DFT results

r2SCAN+rVV10 gives TiOCl$_3$ (space group P2$_1$) a Ti–O nearest-neighbor distance of 1.92 Å, a minimum Cl–Cl interatomic distance of 2.01 Å and a Ti–Cl nearest-neighbor distance of 2.18 Å.
r2SCAN+rVV10 shifted to the HSE06 gap gives K2YbMgAs2 (space group P-4m2) a theoretical offset of the absorption onset above the band gap of 0.27 eV, a direct absorption onset at α = 10 μm⁻¹ of 1.75 eV, a direct-transition absorption coefficient α(589 nm) of 14 per μm and an ideal solar cell efficiency for a 0.5 μm thick absorber with direct absorption only of 27.4 %.
r2SCAN+U+rVV10 gives ferric fluoride (space group R$\bar{3}$) an atomic volume of 13.3 A^3/atom. When FeF3 (R-3c) is measured, the volume is 12.98 Å³/atom (diffraction).
DFT (r2SCAN) predicts that Ca3NiC4 (space group C2/m) has a bulk resistivity times mean free path along the axis where the product is largest of 33.9 ×10⁻¹⁶ Ω m².
DFT (r2SCAN) gives intermetallic VPd$_{11}$ (space group Cmmm) a modulus of elasticity in shear of 59.5 GPa, a Young modulus of 161 GPa, a Poisson ratio (ν) of 0.35, a mass per unit volume of 11.5 g/cm³, a bulk modulus of elasticity of 183 GPa and a universal anisotropy index (5G_V/G$_R$ + K$_V$/K$_R$ − 6) of 1.5.
DFT (r2SCAN) predicts that LaZn2Ga2 (space group I4/mmm) has a reflectance at 450 nm of 54 %, a reflectance at 550 nm of 56 %, a reflectance at 633 nm of 54 % and a reflectance at 650 nm of 54 %.
r2SCAN+U+rVV10 shifted to the HSE06 gap gives Cs2CdVBr6 (space group Fm-3m) a direct-transition absorption coefficient α(589 nm) of 0.00 per μm and an ideal solar cell efficiency for a 0.5 μm thick absorber with direct absorption only of 0.7 %.
r2SCAN+rVV10 gives rubidium uranium selenide (RbUSe$_2$) (space group P6$_3$/mmc) an atomic volume of 31.7 A^3/atom.
r2SCAN shifted to the HSE06 gap predicts that barium indium molybdenum oxide (Ba$_3$In$_2$MoO$_9$) (space group Immm) has a refractive index n$_a$ at 589 nm of 2.23, a real part of the refractive index for E ∥ b at 589 nm of 2.24 and a n$_c$(589 nm) of 2.23.
DFT (r2SCAN) gives the 193Ir Mössbauer spectrum of intermetallic Ca$_3$IrGa$_2$ (space group Pnma) an Ir isomer shift relative to Ir metal of 1.34 mm/s.
r2SCAN+rVV10 gives Ir(SO$_4$)$_2$ (space group C2/m) a mass per unit volume of 4.54 g/cm³.
DFT (r2SCAN) predicts that intermetallic V$_2$Pd$_3$Au$_2$ (space group P$\bar{1}$) has a Drude plasma frequency of 2.85 eV, a √⟨v_F²⟩ of 2.61 ×10⁵ m/s, a ρλ of 17.8 ×10⁻¹⁶ Ω m², a minimum plasma frequency of 2.33 eV, a largest intraband plasma frequency of 3.37 eV and a best-axis ρλ of 14.0 ×10⁻¹⁶ Ω m².
r2SCAN+U gives K3Co(NO2)6 (space group Fm-3) an average QTAIM charge of K of 0.90 e, an average QTAIM charge of Co of 1.24 e, an average QTAIM charge of N of 0.48 e and an average QTAIM charge of O of -0.57 e.
DFT (r2SCAN) predicts that LaY$_2$Mg$_3$Rh$_2$Pt (space group Amm2) has a reflectance at 450 nm of 55 %, a reflectance at 550 nm of 57 %, a reflectance at 633 nm of 57 % and a reflectance at 650 nm of 58 %.
r2SCAN+SOC predicts that GeS (space group P4/nmm) has a SOC-induced valence-band spin splitting of 0.00 meV, a spin-splitting parameter α of the valence band of 0.00 eV Å, a conduction-electron spin splitting of 0.00 meV and a linear spin-splitting coefficient of the conduction band of 0.00 eV Å.
DFT (r2SCAN) gives intermetallic Ta$_2$Ir$_2$In (space group P4/mbm) a Fermi-level DOS including spin-orbit effects of 0.51 per eV per atom.